DFT results

PBE+D3(BJ) predicts that BiYO2Te [I4mm] (+1.6% uniaxial strain along [100]) has a V/N of 19.5 Å³ per atom.

Stillinger-Weber (force field) predicts that ordered HgS0.8Se0.2 [Imm2] has a lowest ω_opt(Γ) (< 0 if imaginary) of 43.27 cm^-1.

GGA-PBE predicts that CuAl [P63/mmc] has a formation energy from the elements of -0.03 eV/atom. Experimentally, CuAl (η2, C2/m) has a formation enthalpy of -39.9 kJ/mol.

LDA predicts that In3Sc2AlN6 [P31m] has a computed minimum vertical band gap of 1.555 eV.

GGA-PBEsol gives Pt [Fm-3m] a density of states within about 0.2 eV of the Fermi energy of 1.804 states/eV per atom, a mean Fermi velocity ⟨vF⟩ of 4.308 10⁵ m/s, a GH of 63.88 GPa, an aggregate Young's modulus Y (VRH) of 178.3 GPa, an elastic tensor component C12 of 251.8 GPa and an elastic tensor component C44 of 76.36 GPa. As measured, Pt (Fm-3m) has a shear modulus of 60.8 GPa (fcc (A1)), a Young's modulus of 171 GPa (298 K, commercially pure), a C12 of 245.8 GPa (single crystal, 300 K, inelastic X-ray scattering) and a C44 of 76.5 GPa (fcc).

PET-OMat-S (machine-learned potential) predicts that W6PtAl [P-4m2] has a bulk modulus B of 260 GPa.

LDA predicts that SiS2-type BeCl2 has a computed band-gap energy of 6.15 eV.

optB88-vdW gives purple plague (Al2Au) [Fm-3m] ([111] axis strained uniaxially by -0.5%) a lowest ω_opt(Γ) (< 0 if imaginary) of 208.6 cm^-1.